Benchmark for Pb2(VO)3(SeO3)5 (Pnma)

### Volume
| source | value | notes |
|---|---|---|
| DFT (PBE) | 15.74 Å³/atom | calculated |
| DFT-LDA | 13.52 Å³/atom | calculated |
| DFT (r2SCAN) | 14.76 Å³/atom | calculated |
| r2SCAN+rVV10 | 14.33 Å³/atom | calculated |
| B3LYP | 15.91 Å³/atom | calculated |
| LAK | 15.11 Å³/atom | calculated |
| hybrid DFT (HSE06) | 15.14 Å³/atom | calculated |
| r2SCANh | 14.7 Å³/atom | calculated |
| HSE06+D3 | 14.26 Å³/atom | calculated |
| DFT (PBEsol) | 14.44 Å³/atom | calculated |
| PBE+U | 15.65 Å³/atom | calculated |
| r2SCAN+U | 14.78 Å³/atom | calculated |
| r2SCAN+D3 | 14.43 Å³/atom | calculated |
| PBE0 | 15.11 Å³/atom | calculated |
| lab | 14.74 Å³/atom | 293 K, diffraction |